MACE-MPA-0 (machine-learned potential) run on WCo2Cu (I4/mmm) finished: cell volume per atom = 12.0 Å³ per atom
PET-OMat-S (machine-learned potential) run on AlGaCu2Se4 (#39), +2.4% isotropic strain within the (001) plane finished: cell volume per atom = 22.9 Å³ per atom
DFT-r2SCAN run on In4CuAu2 (#166) finished: cell volume per atom = 21.9 Å³ per atom
CHGNet 0.3.0+D3(BJ) (machine-learned potential) run on C6H6N2O5 (#14), 4 GPa finished: cell volume per atom = 8.2 Å³ per atom; vs experiment: C6H6N2O5 (P21/c) at ambient pressure: volume = 10.14 Å³/atom (150 K, diffraction)